Crystal & Symmetry & Case & Method & Remark & Result & observed \\
\hline
tetragonal RhCoAl2 & #123 & - & TPSS & doubtful: it includes the strain energy of another functional's geometry & formation energy from the elements -0.84 eV/atom & - \\
orthorhombic CoNi3Si8 & #47 & - & r2SCAN & doubtful & average DOS within approximately ±0.4 eV of the Fermi level 0.159 states/eV per atom & - \\
rhombohedral PdNi & #166 & - & PBE & - & net magnetic moment μ 0.53 μB per atom & - \\
orthorhombic HgLiTe & #62 & (100)-oriented surface, thickness t = 7.8 Å & PBEsol & - & IP 4.79 eV & - \\
cubic ZnCdAl4O8 & #216 & - & HSE06 & - & calculated energy gap 5.01 eV & - \\
RuIr & P-6m2 & neutral Ir vacancy, 36-atom cell & PBEsol & - & average DOS within approximately ±0.4 eV of the Fermi level 0.959 states/eV per atom & - \\
tetragonal Ga3AsSb2 & #119 & (100)-oriented surface, thickness t = 6.3 Å & HSE03 & - & IP 4.91 eV & - \\
monoclinic PbMg5Te2Se4 & #8 & - & r2SCAN & doubtful & harmonic mean of the directional hole effective masses 1.590 m_0 & - \\
NiAs-type nickel bismuthide & #194 & (10-10)-oriented surface, thickness t = 10.7 Å & r2SCAN & doubtful: it includes the strain energy of another functional's geometry & E_surf 0.74 J/m2 & - \\
monoclinic Cd2Zn8TeS5Se4 & #6 & - & PBE & - & calculated energy gap 1.07 eV & - \\
HfS3 & P21/m & sheet, 1 layer & PBE+D3(BJ) & - & cleavage energy E_cl 0.40 J/m2 & - \\
cubic Ge3As4 & #215 & - & PET-OMAD-S (machine-learned potential) & - & bulk modulus B_0 45 GPa & - \\
MgAlB4 & Immm & Ga substituting for Al, 1 in 4 & LDA & doubtful: it includes the strain energy of another functional's geometry & substitution energy E_sub 1.49 eV & - \\
trigonal CdHgSeTe & #156 & (11-20)-oriented surface, thickness t = 4.5 Å & PBEsol+D3(BJ) & doubtful: it includes the strain energy of another functional's geometry & E_surf 0.43 J/m2 & - \\
tetragonal In4Ga3AlN8 & #81 & Vac_N^× center (next to 1 Al, 2 Ga and 1 In), pure-element reservoirs, 32-atom supercell & r2SCAN & doubtful: it includes the strain energy of another functional's geometry & formation enthalpy 3.48 eV & - \\
orthorhombic TiOBr (titanium(III) oxybromide) & #59 & 2D slab, 1L nanosheet & r²SCAN+rVV10 & - & average DOS within approximately ±0.2 eV of the Fermi level 0.560 states/eV per atom & - \\
W3MoGeSi7 & I4mm & - & r2SCAN & - & average DOS within approximately ±0.4 eV of the Fermi level 0.118 states/eV per atom & - \\
PbSb2O6-type CaSb2O6 & P-31m & (11-20) surface, 5.3 Å film & r²SCAN+D4 & - & calculated minimum direct band gap 2.874 eV & - \\
C15 Mg2La & #227 & Vac_La^× center, 24-atom cell, La-rich growth conditions & r2SCAN & - & formation enthalpy 2.16 eV & - \\
ZnTe & F-43m & - & rSCAN & - & calculated energy gap 1.74 eV & band gap = 2.28 eV (cubic, 300 K, direct) \\
tetragonal BaCr2As2 & #139 & - & PBEsol & not the ground state & average DOS within approximately ±0.2 eV of the Fermi level 0.753 states/eV per atom; spin polarization near the Fermi level -24.80 %; largest atomic spin magnetic moment 2.152 Bohr magnetons & ordered moment = 1.88 μB (for Cr, at 2 K, by neutron diffraction, on a powder) \\
metacinnabar (mercury(II) sulfide) & - & (110)-oriented surface, thickness t = 12.5 Å & HSE06 & - & CBM depth below vacuum 4.86 eV & - \\
tetragonal Rb3BrI2 & #123 & (110)-oriented surface, thickness t = 9.1 Å & PET-OMAD-S (machine-learned potential) & - & E_surf 0.13 J/m2 & - \\
tetragonal PdNiAu2 & #123 & (110)-oriented surface, thickness t = 8.3 Å & PBE & - & spin polarization near the Fermi level -68.61 %; largest atomic spin magnetic moment 0.658 Bohr magnetons & - \\